First-principles data

According to PBE+D3(BJ), HfSSe (P3m1, No. 156) has a density of 7.008 g/cm³, a mean distance to the nearest neighbour of 2.579 Å, a lattice constant a of 3.656 Å, a lattice constant c of 5.928 Å and a mean distance from the Hf site to its 6 nearest neighbours of 2.601 Å.

At the MACE-MPA-0 (machine-learned potential) level, a two-dimensional structure of TiSnS₄ (isotropic in-plane strain of +3%) (remark: without LO-TO splitting) shows a highest zone-center phonon of 282 cm-1.

At the r²SCAN level, NiSb2 (Pnnm) (-1.6% biaxial strain in the (010) plane) shows a density of states within about 0.2 eV of the Fermi level of 0.384 states/eV per atom, an energy relative to the unstrained cell of 6.969 meV/atom and a mean in-plane stress, positive in tension of -3.395 GPa.

Experiment gives unstrained BaTiO3 (P4mm) a volume of 12.85 Å³/atom (diffraction). According to GGA-PBE, tetragonal BaTiO3 (P4mm) (-0.75% biaxial strain in the (100) plane) has a volume of 13.2 Å³/atom.

At the GGA-PBE level, HfSnS4 (Cmmm) (-1% biaxial strain in the (001) plane) shows a lattice constant a of 8.473 Å, a lattice constant b of 8.624 Å, a lattice constant c of 3.794 Å, a density of 5.096 g/cm³, a mean distance to the nearest neighbour of 2.524 Å and a shortest distance from Hf to its first shell of neighbours of 2.515 Å.

At the GGA-PBEsol level, Os₆Al₂C (P4/mmm, No. 123) (in the Fe₆Al₂C lattice) shows a density of states within about 0.2 eV of the Fermi level of 0.663 states/eV per atom.

According to GGA-PBEsol, ScAlSi₂O₇ (C2, No. 5) has a calculated band gap of 4.68 eV.

Measurements on unstrained BaZr0.5Ti0.5O3 (alloy, Pm-3m) find a band gap of 3.3 eV (diffuse reflectance). At the rev-vdW-DF2 level, ordered BaZr₀.₅Ti₀.₅O₃ (Amm2, No. 38) ((001)-plane biaxial strain: +3%) shows a calculated band gap of 2.71 eV.

At the GGA-PBEsol level, wurtzite InN (P63mc) shows a lowest optical phonon at the zone centre (negative if imaginary) of 83.93 cm⁻¹.

At the GGA-PBEsol level, In2GaP3 (Imm2) (on the lattice of In2GaAs3) shows a mean distance to the nearest neighbour of 2.511 Å and a mean distance from the P site to its 4 nearest neighbours of 2.577 Å.

According to rSCAN, cubic NdNiO₃ (at 3 GPa) has a magnetic moment of 0.78 μB/atom.

According to PET-OMAD-S (machine-learned potential), ordered Sn₀.₃₁₂₅Ge₀.₄₃₇₅Si₀.₂₅ (P3m1, No. 156) (applied [11̄00]–[112̄0] shear of +1.5%) has an energy relative to the unstrained cell of 0.451 meV/atom and a shear stress of 0.388 GPa.

According to HSE, Pb₂LaTaO₆ (C2/m, No. 12) has a calculated band gap of 2.99 eV.

At the GGA-PBEsol level, HfSiO₄ (F4̄3m, No. 216) ((001)-plane biaxial strain: -0.8%) shows an energy relative to the unstrained cell of 0.675 meV/atom and a mean in-plane stress, positive in tension of -0.589 GPa.

At the GW (G0W0 from PBEsol) level, Pb₂TiSnO₆ (Pmm2, No. 25) (at 8 GPa) shows a calculated band gap of 3.93 eV.

At the GFN1-xTB (tight binding) level, WMo₂S₆ (Cm, No. 8) (+1.5% [010] uniaxial strain) (remark: doubtful: it relaxed to a cell whose proportions differ from the given one's by over 8%) shows a volume of 17.5 Å³/atom.

According to GGA-PBEsol, Li3Co2VO6 (C2/m) (-2% uniaxial strain along [010]) has a volume of 8.1 Å³/atom.

According to SevenNet-l3i5 (machine-learned potential), Cu₄BiAs₃S₄ (Pm, No. 6) ((001)-plane biaxial strain: +0.8%) has a volume of 21.1 Å³/atom.

At the GGA-PBEsol level, In4Al2N3Sb3 (P3m1) shows a density of 5.739 g/cm³, a mean distance to the nearest neighbour of 2.312 Å, a lattice constant a of 3.915 Å, a lattice constant c of 20.07 Å and a mean distance from the N site to its 4 nearest neighbours of 2.257 Å.

According to Tersoff (force field), ordered Ge₀.₉Si₀.₁ (I4̄m2, No. 119) (applied [001]–[110] shear of +1.12%) has an energy relative to the unstrained cell of 0.590 meV/atom and a shear stress of 0.752 GPa.

According to MACE-MPA-0+D3(BJ) (machine-learned potential), ordered HfGe₀.₅Si₀.₅O₄ (R3m, No. 160) has a formation energy of -2.85 eV/atom.

According to PET-OMat-S+D3(BJ) (machine-learned potential), TiSn₂SSe₅ (P3m1, No. 156) (+1.5% [112̄0] uniaxial strain) has an energy relative to the unstrained cell of 1.501 meV/atom and a uniaxial stress, positive in tension of 1.308 GPa.

At the r²SCAN level, AlB₂As₃ (P6̄m2, No. 187) shows a density of states within about 0.4 eV of the Fermi level of 0.248 states/eV per atom.

At the revPBE level, RuPtCu₂Al₈ (C2, No. 5) shows a density of states within about 0.4 eV of the Fermi level of 0.458 states/eV per atom.

According to r²SCAN, BaZnOS (Cmcm, No. 63) (-3% strain along [100], no Poisson relaxation) has a mean distance to the nearest neighbour of 2.267 Å, a shortest distance from S to its first shell of neighbours of 2.288 Å and a longest distance from S to its first shell of neighbours of 2.288 Å.

As measured, TiO2 (P42/mnm) has a volume of 10.41 Å³/atom (diffraction). According to revTPSS, rutile TiO2 (P42/mnm) has a volume of 10.6 Å³/atom.

According to GGA-PBEsol, L12 MnPt3 (Pm-3m) (remark: without LO-TO splitting) has a highest zone-center phonon of 210 cm-1.

At the LDA level, CoF2 (P42/mnm) (remark: without LO-TO splitting) shows a highest zone-center phonon of 483 cm-1.

According to GGA-PBEsol, spinel MnIn₂O₄ (remark: doubtful: the gap is so narrow that the bands may be crossed or inverted) has a calculated band gap of 0.13 eV.

At the GGA-PBEsol level, Be2Zn2STe3 (Cm) (+3% biaxial strain in the (001) plane, other dimensions held) shows a calculated smallest direct gap of 1.178 eV.

According to HSE06@PBE, InGa₂Al₃As₆ (Pm, No. 6) has a calculated band gap of 1.63 eV.

At the GGA-PBEsol level, a two-dimensional structure of MoSSe (isotropic in-plane strain of +2%) shows an ionization potential of 5.66 eV.